Calculated properties

Formula  Space group  Case  Method  Remark  Result  measured
alpha-Ta2C  P-3m1  +1.6% biaxial strain in the (11-20) plane  vdW-DF-C09  without LO-TO splitting  highest zone-center phonon 669 cm⁻¹  -
MgCd2HgS4  Pm  -  r²SCAN+D4  -  calculated band gap 1.53 eV  -
Ti3RuCd2  P4/mmm  -  vdW-DF  -  magnetic moment 0.11 μB per atom  -
BiSCl  P6_3mc  -  HSE06@PBE  -  calculated smallest direct gap 2.284 eV  BiSCl (Pnma): band gap = 1.89 eV (experimental value quoted from Springer Materials)
MgBi2HfO6  R3  -  r²SCAN-L  -  calculated smallest direct gap 3.364 eV  -
WCoP  P-62m  -  hybrid DFT (HSE06)  -  density of states within about 0.2 eV of the Fermi level 0.293 states/eV per atom  -
BaCo2Sb2  I4/mmm  -  hybrid DFT (HSE06)  doubtful: it relaxed to a cell whose proportions differ from the given one's by over 8%  volume 24.6 Å³ per atom  -
LiSc2TaO6  P2_1/c  -  MACE-MPA-0 (machine-learned potential)  -  lowest optical phonon at the zone centre (negative if imaginary) 46.47 cm⁻¹  -
MgNi3S4  P-43m  applied [001]–[110] shear of +4.5%  DFT (PBEsol)  -  lowest optical phonon at the zone centre (negative if imaginary) 96.51 cm⁻¹  -
V2AgCu  P4mm  -  SOGGA11  -  lowest optical phonon at the zone centre (negative if imaginary) 134.7 cm⁻¹  -
Ni7Ge  Fm-3m  -  HSE12  doubtful  lowest optical phonon at the zone centre (negative if imaginary) 130.5 cm⁻¹  -
SnZrCl6  R-3  ε_[0001] = +0.8%, uniaxial  DFT (PBEsol)  -  lowest optical phonon at the zone centre (negative if imaginary) 51.53 cm⁻¹  -